Computed values

Mg3OsH6 (space group Cm); r²SCAN; volume per atom: 10.1 A^3/atom
F6K2Mn (space group Fm-3m); r²SCAN; volume per atom: 14.9 A^3/atom
Ba2Fe2Al2H13 (space group P1); r²SCAN; volume per atom: 9.8 A^3/atom
AlSb (space group P-3m1); GGA-PBE; volume per atom: 30.1 A^3/atom [expt.: AlSb (F-43m): volume = 28.86 Å³/atom (diffraction)]
GeNa2Zn (space group P63/mmc); r²SCAN; volume per atom: 21.5 A^3/atom [expt.: GeNa2Zn (Cmcm): volume = 23.45 Å³/atom (167 K, diffraction)]
Ba2NbO6Tl (space group P4mm); HSE; volume per atom: 15.1 A^3/atom
Li4BeO3 (space group P-1); GGA-PBE; volume per atom: 8.2 A^3/atom
C2UW (space group Pnma); r²SCAN; volume per atom: 12.7 A^3/atom
ScRh3B (space group Pm-3m); r²SCAN; volume per atom: 13.7 A^3/atom [expt.: volume = 13.56 Å³/atom (diffraction)]
FeO3Tl (space group Pnma); r²SCAN+U; volume per atom: 11.4 A^3/atom [expt.: volume = 11.28 Å³/atom (diffraction)]
Cs2Sc2Sn3O10 (space group C2/m); r²SCAN; volume per atom: 15.0 A^3/atom
LuO6SbTi (space group P312); r²SCAN; volume per atom: 12.1 A^3/atom